Calculated properties

## MgRuSn (#74)
DFT-r2SCAN results
volume: 20.1 Å³/atom

## K₃PuO₄ (#65)
DFT-r2SCAN results
volume: 17.6 Å³/atom

## Cu₂FeScO₄ (#164)
r2SCAN+U results
volume: 12.1 Å³/atom

## TlMnZrTe₃ (#63)
r2SCAN+rVV10 results
volume: 28.9 Å³/atom

## KTl₃Br₆ (#14)
r2SCAN+rVV10 results
volume: 33.7 Å³/atom

## Sr2Pt7Al12 (P-6)
DFT-r2SCAN results
volume: 17.3 Å³/atom

## PbYCuSe₂S (#63)
DFT-r2SCAN results
volume: 23.1 Å³/atom

## Nb₃Se₅Cl₇ (#11)
r2SCAN+rVV10 results
volume: 24.9 Å³/atom
experiment: volume 24.81 Å³/atom (diffraction)

## Hf₂WFe₅B₂ (#127)
DFT-r2SCAN results
volume: 11.5 Å³/atom

## Sr2B2O5 (Immm)
DFT-r2SCAN results
volume: 15.7 Å³/atom
experiment: Sr2B2O5 (P21/c): volume 13.66 Å³/atom (295 K, diffraction)

## Sr₃Cu₃(PO₄)₄ (#14)
r2SCAN+U results
volume: 13.2 Å³/atom

## CaAl₂Si₃O₁₀ (#9)
DFT-r2SCAN results
volume: 14.3 Å³/atom

## IrHCl₆ (#12)
r2SCAN+rVV10 results
volume: 21.5 Å³/atom

## CaCuCmO₃Cl (#129)
DFT-r2SCAN results
volume: 14.7 Å³/atom

## Y₂Pd₅Au (#139)
DFT-r2SCAN results
volume: 17.4 Å³/atom

## La₂Mg₄RhCu (#38)
DFT-r2SCAN results
volume: 23.2 Å³/atom

## MoCoRu₂ (#123)
DFT-r2SCAN results
volume: 13.3 Å³/atom

## YMoN₂ (#62)
DFT-r2SCAN results
volume: 12.0 Å³/atom

## Y2Ni2Ir5 (R-3m)
DFT-r2SCAN results
volume: 16.4 Å³/atom

## NaLiMn₂F₆ (#146)
r2SCAN+U results
volume: 12.1 Å³/atom

## Ba₂RhPtN (#123)
r2SCAN+rVV10 results
volume: 23.8 Å³/atom

## Cs₂SrMgF₆ (#123)
DFT-r2SCAN results
volume: 18.3 Å³/atom

## NiAuSe₂ (#166)
DFT-r2SCAN results
volume: 20.5 Å³/atom

## Sr₄ZnIr₃O₁₂ (#2)
DFT-r2SCAN results
volume: 12.3 Å³/atom

## TlV(SO₄)₂ (#148)
r2SCAN+U results
volume: 14.0 Å³/atom

## Y₃AgIn₃Ge₂ (#189)
DFT-r2SCAN results
volume: 22.9 Å³/atom

## Mn₃P₂ (#12)
DFT-r2SCAN results
volume: 13.6 Å³/atom

## Pb₂CrUO₆ (#12)
r2SCAN+U results
volume: 13.8 Å³/atom

## Zr₄NiN₂ (#63)
DFT-r2SCAN results
volume: 15.1 Å³/atom

## C19H18O (C2)
r2SCAN+rVV10 results
volume: 8.8 Å³/atom
experiment: volume 9.56 Å³/atom (296 K, diffraction)

## BiCu7O12 (Im-3)
DFT-r2SCAN results
volume: 9.6 Å³/atom

## CuZnBr₄ (#82)
r2SCAN+rVV10 results
volume: 28.4 Å³/atom